First-principles data

As measured, unstrained AlFe2Mn (Fm-3m) has a saturation moment per atom of 0.395 μB (magnetization). According to hybrid DFT (HSE06), tetragonal AlFe2Mn (I4/mmm, #139) (-1% biaxial strain in the (100) plane) has a magnetic moment per atom of 0.00 μB per atom.

At the DFT (LDA) level, tetragonal Cu3Pt2Co3 (P4mm, #99) (-3% biaxial strain in the (001) plane) shows a magnetic moment per atom of 0.66 μB per atom.

At the RPBE level, tetragonal Mn2OSe (P-4m2, #115) shows a magnetic moment per atom of 0.00 μB per atom.

At the rSCAN level, tetragonal Cr2ZrHf2N5 (I4/mmm, #139) shows a magnetic moment per atom of 0.59 μB per atom.

At the vdW-DF level, orthorhombic VZrHf2O8 (Cmmm, #65) (-3.6% biaxial strain in the (001) plane) shows a magnetic moment per atom of 0.08 μB per atom.

At the DFT (PBE) level, trigonal Pb3Cu3Sb2WO14 (P321, #150) shows a magnetic moment per atom of 0.13 μB per atom.

At the DFT (PBE) level, Heusler Ru2MnSi (Fm-3m, #225) (+1.5% biaxial strain in the (001) plane) shows a magnetic moment per atom of 0.75 μB per atom.

At the DFT (PBEsol) level, orthorhombic TaNb2VS8 (Cmmm, #65) shows a magnetic moment per atom of 0.10 μB per atom.

According to DFT (PBE), Li5Rh6Ni2C4 (Cmmm) has a magnetic moment per atom of 0.00 μB per atom.

At the PW91 level, hexagonal ReMoSe4 (P-6m2, #187) shows a magnetic moment per atom of 0.09 μB per atom.

At the DFT (PBEsol) level, orthorhombic Nb2CrCN2 (Immm, #71) (+2.4% biaxial strain in the (001) plane) shows a magnetic moment per atom of 0.34 μB per atom.

At the SCAN level, orthorhombic Cr2PI (Pmn21, #31) shows a magnetic moment per atom of 0.00 μB per atom.

At the vdW-DF2 level, Mn2SbP2 (P63/mmc) shows a magnetic moment per atom of 0.84 μB per atom.

At the PBE+U level, GdCu3In3 (Pmmn) shows a magnetic moment per atom of 0.00 μB per atom.

At the PBE+U level, Cs4Rb2V2O7 (P21/c) shows a magnetic moment per atom of 0.00 μB per atom.

According to DFT (r2SCAN), tetragonal Co2Si (dicobalt silicide) (I4/mmm, #139) has a magnetic moment per atom of 0.65 μB per atom.

At the PBE+U level, Ag3Fe3MnO8 (R-3m) shows a magnetic moment per atom of 0.80 μB per atom.

At the DFT (LDA) level, a two-dimensional crystal of MnCu2Br6 (+0.75% biaxial strain in its plane) shows a magnetic moment per atom of 0.33 μB per atom.

As measured, Co (Fm-3m) has a saturation moment per atom of 1.8 μB (fcc). At the DFT (r2SCAN) level, cubic Co (cobalt metal) (Fm-3m, #225) shows a magnetic moment per atom of 1.87 μB per atom.

At the DFT (LDA) level, monoclinic MnBiS3 (C2/m, #12) (+2.25% biaxial strain in the (010) plane) shows a magnetic moment per atom of 0.00 μB per atom.

According to DFT (PBEsol), WMnCo2P2 (Pmn21) has a magnetic moment per atom of 0.52 μB per atom.

According to DFT (LDA), rhombohedral PdCo5 (R32, #155) (-3% uniaxial strain along [1-100]) has a magnetic moment per atom of 1.41 μB per atom.

According to DFT (PBE), tetragonal CoCuBaAs2 (I-4m2, #119) (-3% biaxial strain in the (001) plane, other dimensions held) has a magnetic moment per atom of 0.16 μB per atom.

At the DFT (PBE) level, tetragonal Cd2Fe6CN (P4/mmm, #123) shows a magnetic moment per atom of 1.24 μB per atom.